compound & symmetry & case & functional & remark & result & experimental value \\
\hline
ZrMoSi2 & Pmm2 & on the lattice of TiMoSi2 & GGA-PBEsol & - & average DOS within approximately ±0.2 eV of the Fermi level 0.399 states/eV per atom; mean Fermi speed 6.074 10⁵ m/s & - \\
tetrataenite (NiFe) & - & at p = 3 GPa & r²SCAN & - & average DOS within approximately ±0.2 eV of the Fermi level 0.537 states/eV per atom; mean Fermi speed 5.547 10⁵ m/s; spin polarisation near the Fermi level -51.99 %; maximum site-projected spin moment 2.822 μ_B & NiFe (alloy, Fm-3m) at ambient pressure: ordered moment = 2.6 μB (for Fe, neutron diffuse scattering) \\
V4CN3 & P3m1 & at 3 GPa & r²SCAN & - & average DOS within approximately ±0.2 eV of the Fermi level 0.654 states/eV per atom & - \\
Cu$_2$GePAs & P4mm, tetragonal & cell parameters taken from Cu$_2$PbPAs & SCAN & doubtful & average DOS within approximately ±0.2 eV of the Fermi level 0.421 states/eV per atom & - \\
In$_2$CO & R3m, rhombohedral & - & rSCAN & - & average DOS within approximately ±0.2 eV of the Fermi level 0.196 states/eV per atom & - \\
Pb$_3$Si & P$\bar{4}$m2, tetragonal & - & r²SCAN & - & average DOS within approximately ±0.2 eV of the Fermi level 0.228 states/eV per atom; mean Fermi speed 6.620 10⁵ m/s; G$_{Hill}$ 11.28 GPa; VRH-averaged elastic modulus E 30.67 GPa; C11 53.10 GPa; C12 25.49 GPa & - \\
L12 LuGa$_3$ & - & - & GGA-PBEsol & - & average DOS within approximately ±0.2 eV of the Fermi level 0.379 states/eV per atom; mean Fermi speed 7.893 10⁵ m/s; G$_{Hill}$ 45.36 GPa; VRH-averaged elastic modulus E 114.1 GPa; C11 137.8 GPa; C12 48.65 GPa & - \\
TaW3Ag & Cm & - & r²SCAN+rVV10 & doubtful: the average over energy may be far from the value at the Fermi level itself, and can even change the other way & average DOS within approximately ±0.2 eV of the Fermi level 0.619 states/eV per atom & - \\
CdRuAs$_2$ & R3m, rhombohedral & - & r²SCAN+rVV10 & - & average DOS within approximately ±0.2 eV of the Fermi level 0.809 states/eV per atom; mean Fermi speed 3.634 10⁵ m/s & - \\
WNi & P4/mmm, tetragonal & biaxially strained by -0.8% in the (001) plane & rSCAN & - & average DOS within approximately ±0.2 eV of the Fermi level 0.881 states/eV per atom; mean Fermi speed 4.418 10⁵ m/s; strain energy E$_s$ 1.959 meV/atom; average in-plane normal stress (+ tensile, − compressive) -2.524 GPa & - \\
SiGe7 & Cm & +2% biaxial strain in the (010) plane & GFN1-xTB (tight binding) & - & average DOS within approximately ±0.2 eV of the Fermi level 0.049 states/eV per atom; strain energy E$_s$ 7.876 meV/atom; average in-plane normal stress (+ tensile, − compressive) 2.558 GPa & - \\
VTaC2 & R-3m & - & SCAN & - & average DOS within approximately ±0.2 eV of the Fermi level 0.404 states/eV per atom; mean Fermi speed 4.982 10⁵ m/s & - \\
Mo2CoNiSi2 & R-3m & -1.5% uniaxial strain along [11-20] & GGA-PBEsol & - & average DOS within approximately ±0.2 eV of the Fermi level 0.690 states/eV per atom; strain energy E$_s$ 1.478 meV/atom; uniaxial tensile stress (negative in compression) -1.911 GPa & - \\
ordered Sn$_{0.1}$Si$_{0.4}$Ge$_{0.5}$ & R3m, rhombohedral & - & LDA & - & average DOS within approximately ±0.2 eV of the Fermi level 0.065 states/eV per atom & - \\
CoCu & P$\bar{6}$m2, hexagonal & - & LAK & - & average DOS within approximately ±0.2 eV of the Fermi level 0.438 states/eV per atom; mean Fermi speed 5.668 10⁵ m/s; spin polarisation near the Fermi level -40.57 %; maximum site-projected spin moment 1.911 μ_B & - \\
NbMoTe$_4$ & P$\bar{6}$m2, hexagonal & +3.6% biaxial strain in (0001), no Poisson relaxation & GGA-PBE & - & average DOS within approximately ±0.2 eV of the Fermi level 0.543 states/eV per atom & - \\
TiMoS$_3$ & P2$_1$/m, monoclinic & biaxially strained by -1.5% in the (001) plane & GGA-PBEsol & - & average DOS within approximately ±0.2 eV of the Fermi level 0.326 states/eV per atom; strain energy E$_s$ 4.944 meV/atom; average in-plane normal stress (+ tensile, − compressive) -3.186 GPa & - \\
AlAu & R$\bar{3}$m, rhombohedral & - & MS2 & - & average DOS within approximately ±0.2 eV of the Fermi level 0.352 states/eV per atom & - \\
eta2-AlCu & - & relaxed from P$\bar{1}$ & LDA & - & average DOS within approximately ±0.2 eV of the Fermi level 0.205 states/eV per atom; relative energy E$_{rel}$ (reference: C2/m structure) -0.88 meV/atom & - \\
Zn$_3$PSb & Pmm2, orthorhombic & - & GGA-PBEsol & - & average DOS within approximately ±0.2 eV of the Fermi level 0.178 states/eV per atom & - \\
ZnFeO2 & P4/mmm & - & GGA-PBEsol & - & average DOS within approximately ±0.2 eV of the Fermi level 0.478 states/eV per atom; mean Fermi speed 3.881 10⁵ m/s; spin polarisation near the Fermi level -56.26 %; maximum site-projected spin moment 2.824 μ_B & - \\
ordered Ge$_{0.625}$Sn$_{0.375}$ & Amm2, orthorhombic & at p = 5 GPa & SCAN & doubtful & average DOS within approximately ±0.2 eV of the Fermi level 0.051 states/eV per atom & - \\
rock-salt LaTe & Fm-3m & -1.5% biaxial strain in the (110) plane & r²SCAN+rVV10 & - & average DOS within approximately ±0.2 eV of the Fermi level 0.657 states/eV per atom; mean Fermi speed 6.737 10⁵ m/s & - \\
NbWAsP$_3$ & Cm, monoclinic & biaxially strained by +2.4% in the (001) plane & revPBE & - & average DOS within approximately ±0.2 eV of the Fermi level 0.454 states/eV per atom & - \\
ordered NiSi$_{0.25}$Ge$_{0.75}$ & Pm, monoclinic & biaxially strained by -2.4% in the (100) plane & r²SCAN & - & average DOS within approximately ±0.2 eV of the Fermi level 0.257 states/eV per atom; average in-plane normal stress (+ tensile, − compressive) -5.052 GPa & - \\
TiZnGa$_2$ & P4/mmm, tetragonal & under uniaxial strain of +1.5% in the [001] direction & GGA-PBEsol & - & average DOS within approximately ±0.2 eV of the Fermi level 0.308 states/eV per atom; mean Fermi speed 6.337 10⁵ m/s & - \\
IrCu$_2$ & I4/mmm, tetragonal & - & r²SCAN & - & average DOS within approximately ±0.2 eV of the Fermi level 0.820 states/eV per atom; mean Fermi speed 3.978 10⁵ m/s & - \\
Pt$_6$GeTa & P4/mmm, tetragonal & at p = 1.5 GPa & GGA-PBE & - & average DOS within approximately ±0.2 eV of the Fermi level 0.585 states/eV per atom & - \\
awaruite (Ni$_3$Fe) & - & - & LDA & - & average DOS within approximately ±0.2 eV of the Fermi level 0.817 states/eV per atom; mean Fermi speed 2.682 10⁵ m/s; spin polarisation near the Fermi level -60.23 %; maximum site-projected spin moment 2.753 μ_B & ordered moment = 2.97 μB (Cu3Au type, for Fe, ordered, neutron diffraction) \\
Sn2S2SeTe & P3m1 & - & PBE+D3(BJ) & - & average DOS within approximately ±0.2 eV of the Fermi level 0.533 states/eV per atom & - \\
MoPt2-type VNi$_2$ & - & under uniaxial strain of +1.5% in the [100] direction & GGA-PBEsol & - & average DOS within approximately ±0.2 eV of the Fermi level 0.878 states/eV per atom; mean Fermi speed 3.351 10⁵ m/s; strain energy E$_s$ 1.455 meV/atom; uniaxial tensile stress (negative in compression) 2.611 GPa & - \\
Ta2WCN2 & Amm2 & +2.4% biaxial strain in the (100) plane & GGA-PBE & - & average DOS within approximately ±0.2 eV of the Fermi level 0.062 states/eV per atom; strain energy E$_s$ 29.46 meV/atom; average in-plane normal stress (+ tensile, − compressive) 17.39 GPa & - \\